Computed values

Compound  Space group  Case  Theory  Remark  Highest-frequency Γ mode without LO–TO splitting [cm-1]  experiment
Ge  I4/mmm  -  DFT-PBEsol  without LO-TO splitting  294  Ge (diamond cubic, Fd-3m): highest zone-centre phonon 300.5 cm⁻¹ (300 K, micro-Raman spectroscopy)
ordered In₀.₅Ga₀.₅N  P3m1  +2% biaxial strain in (0001), no Poisson relaxation  DFT-PBE  without LO-TO splitting  591  -
FeTe  -  free-standing 2D crystal  DFT (r2SCAN)  doubtful; without LO-TO splitting  256  -
MgCrO₄  I4₁/amd  -  DFT-PBEsol  without LO-TO splitting  964  -
Ga₂AlB₃N₆  P3m1  -  PET-OMat-S (machine-learned potential)  without LO-TO splitting  1162  -
AlAg  R-3m  -  DFT (LDA)  without LO-TO splitting  282  -
TaNbSe₅  P1  -  MACE-MPA-0+D3(BJ) (machine-learned potential)  without LO-TO splitting  268  -
ZrPbSi3Ge5  P1  -  PET-OMat-S (machine-learned potential)  without LO-TO splitting  357  -